Simulation summary

As measured, CdAl2S4 (I-4) has a band gap of 3.82 eV (single crystal, 295 K, transmittance and reflectance). Within r2SCAN+rVV10, thiogallate-type CdAl2S4 is found to have a computed band-gap energy of 3.41 eV. orthorhombic SiS2 (Ibam, No. 72) was studied in DFT-HSE06, where its computed band-gap energy equals 3.84 eV. Experiment gives LiInS2 (orthorhombic wurtzite-type (beta-NaFeO2 type), Pna21) a band gap of 3.72 eV (single crystal, 80 K, optical absorption edge). Within DFT-HSE06, LiInS2 (Fd-3m) is found to have a computed band-gap energy of 2.65 eV. Experiment gives CaMg2N2 (P-3m1) a band gap of 3.25 eV (powder, optical reflectance). CaMg2N2 (P-3m1) was studied in DFT-HSE06, where its computed band-gap energy equals 3.27 eV. Within DFT-r2SCAN, Ag7 Mn1 (Fm-3m, No. 225) is found to have a computed band-gap energy of 0.00 eV. Sc6Si10O29 (P-1) was studied in DFT-HSE06, where its computed band-gap energy equals 6.48 eV. Within DFT-HSE06, SrTa2N4 (Pnma) is found to have a computed band-gap energy of 1.86 eV. Ba1 Bi4 O15 Sn2 Ti2 (Cmc2_1, No. 36) was studied in DFT-HSE06, where its computed band-gap energy equals 3.58 eV.